rhombohedral Sc2SbAs [No. 166]
functional: r2SCAN
mean atomic volume: 22.9 Å³/atom

tetragonal GeSi2 [No. 141]
functional: r2SCAN
mean atomic volume: 20.9 Å³/atom

orthorhombic RhSiTe [No. 61]
functional: r²SCAN+rVV10
modulus of rigidity: 86 GPa
modulus of elasticity: 212 GPa

hexagonal ScW3N6 [No. 193]
functional: r2SCAN
enthalpy of formation: -0.89 eV atom⁻¹

Cu2HgZn5Al2Te10 [C2], (150) surface
functional: r²SCAN+rVV10
specific surface energy: 0.48 J m⁻²

PtAg2 [Cmcm], (001) surface
functional: r²SCAN+rVV10
specific surface energy: 1.70 J m⁻²

tetragonal ZnGa2SiP4 [No. 121]
functional: G0W0 with the Wannier-Mott model (from r²SCAN)
remark: with the binding by the Wannier-Mott model
computed G0W0+BSE optical gap: 2.27 eV
G0W0-BSE energy of the first direct exciton: 2.27 eV

tetragonal Ta2Se [No. 129]
functional: r²SCAN+D4
bulk elastic modulus: 79 GPa

L21 Co2FeSn
functional: r2SCAN
maximum local magnetic moment: 3.19 μB
magnetization: 1.32 T
abs((N_↑ − N_↓)/(N_↑ + N_↓)) at EF: 100 %
E(lowest non-FM order) − E(FM): 153 meV per magnetic atom
experiment: Co2FeSn (Fm-3m): saturation moment per atom 1.295 μB (film, 5 K, magnetometry)

Ca5Si3 [I4/mcm]
functional: r2SCAN
bulk elastic modulus: 43 GPa

tetragonal Pt4Zn3Al [No. 123]
functional: r2SCAN
density: 14.66 g/cc
formation energy with respect to competing phases: 9 meV per atom
cohesive energy of the solid: 4.59 eV atom⁻¹
total density of states (TDOS) at EF: 0.21 per eV per atom

trigonal Cs5H4 [No. 164]
functional: r2SCAN
mean atomic volume: 39.0 Å³/atom

rhombohedral nickel(II) telluride (NiTe) [No. 160], (12-32) surface plane, ISPIN = 1
functional: r2SCAN
specific surface energy: 0.55 J m⁻²

chalcopyrite LiInTe2 [I-42d], (100) surface
functional: r2SCAN
remark: perhaps lowered by a distortion
specific surface energy: 0.44 J m⁻²

rhombohedral PbScIn5Hf(BO3)8 [No. 146], (0001) surface plane
functional: r2SCAN
remark: may be polar
specific surface energy: 1.01 J m⁻²

tetragonal Fe4Ni5Al10 [No. 87]
functional: PBEsol
modulus of rigidity: 106 GPa
modulus of elasticity: 263 GPa